Calculated properties

InCo3BiS2 (R-3m) | revTPSS | magnetic moment: 0.1 μB per atom
WMoRu3Co3 (Pm) | PBE | average DOS within approximately ±0.2 eV of the Fermi level: 0.740 states/eV per atom
Sn3GeSe4 (Pm), under biaxial strain of +0.5% in the (001) plane | rev-vdW-DF2 | me*: 0.21 m₀
BiRuO3 (R3c) | CHGNet 0.3.0 (machine-learned potential) (remark: doubtful: it relaxed to a cell whose proportions differ from the given one's by over 8%) | average volume per atom: 13 Å³ per atom
Y2GaVO7 (Cm) | PBEsol | ΔEf: -2.9 eV/atom
HfPtSi4 (Amm2), on the lattice of TiPtSi4 | PBEsol | average nearest-neighbor distance ⟨dNN⟩: 2.540 angstrom | average nearest-neighbor distance at the 10-coordinate Hf site: 2.708 angstrom
In5Sb4As (R3m) | SevenNet-l3i5 (machine-learned potential) | ΔEf: -0.1 eV/atom
Cs2AlGaS4 (C2), under biaxial strain of -2.4% in the (001) plane | r²SCAN | strain-induced change in total energy: 4.211 meV atom⁻¹ | mean in-plane stress (negative in compression): -0.864 GPa
Al3NP2 (P3m1), using the Ga3NP2 cell parameters | r²SCAN | lowest ω_opt(Γ) (< 0 if imaginary): 102.1 1/cm
titanium nitride | LDA | average volume per atom: 9 Å³ per atom [expt.: volume 9.51 Å³/atom (diffraction)]
CsCl-type cesium iodide (Pm-3m), under biaxial strain of -3.6% in the (110) plane | PET-OMAD-S (machine-learned potential) | strain-induced change in total energy: 10.65 meV atom⁻¹ | mean in-plane stress (negative in compression): -1.141 GPa
Pd4GeSi3 (Pm), +1% uniaxial strain along [100] | MACE-MPA-0 (machine-learned potential) | strain-induced change in total energy: 0.697 meV atom⁻¹ | tension-positive uniaxial stress: 1.468 GPa
Ruddlesden-Popper Sr3Fe2O6 | PBE+U | ΔEf: -2.6 eV/atom [expt.: formation enthalpy -684.6 kcal/mol, or -2.699 eV/atom (298 K)]
Mg3Hg2ZnS6 (P3m1) | PBE | me*: 0.16 m₀
Zr2FePt3 (R-3m) | MACE-MPA-0 (machine-learned potential) (remark: without LO-TO splitting) | highest Γ-point phonon frequency: 277 1/cm
WMoTe4, sheet, +2% biaxial strain in its plane | PBEsol | CBM depth below vacuum: 3.9 eV
scandium tantalate (Cmmm), under biaxial strain of -2.4% in the (001) plane | PBE | lowest ω_opt(Γ) (< 0 if imaginary): -71.27 1/cm | average electronic part of the relative permittivity: 5.322
NbMoS4 (P-6m2) | r²SCAN+D3(BJ)-ATM | average volume per atom: 19 Å³ per atom
antimony telluride (Immm) | LDA (remark: doubtful: it includes the strain energy of another functional's geometry) | relative total energy (C2/m phase taken as zero): 53.00 meV atom⁻¹
CuPt-ordered Ga2PAs (R3m), +0.5% uniaxial strain along [11-20] | GFN1-xTB (tight binding) | average volume per atom: 23 Å³ per atom
Ti2NbW3Al10 (P4mm), +1.5% biaxial strain in the (110) plane | LDA | unit-cell edge length a: 3.838 angstrom | c: 16.63 angstrom | density: 6.848 g cm⁻³ | average nearest-neighbor distance ⟨dNN⟩: 2.686 angstrom | shortest Ti nearest-neighbour distance: 2.685 angstrom | distance from titanium to the furthest atom in its first coordination sphere: 2.812 angstrom
Sr2HfRuO6 (P4/mcc), (001)-plane biaxial strain: +2.4%, cell clamped out of plane | PBE (remark: doubtful) | magnetic moment: 0.2 μB per atom
In2Ga3AlP6 (P3m1) | SevenNet-l3i5 (machine-learned potential) | average volume per atom: 23 Å³ per atom
Co2HfGa2 (I4/mmm), [001] axis strained uniaxially by +1% | PBEsol | average transverse strain: -0.388 %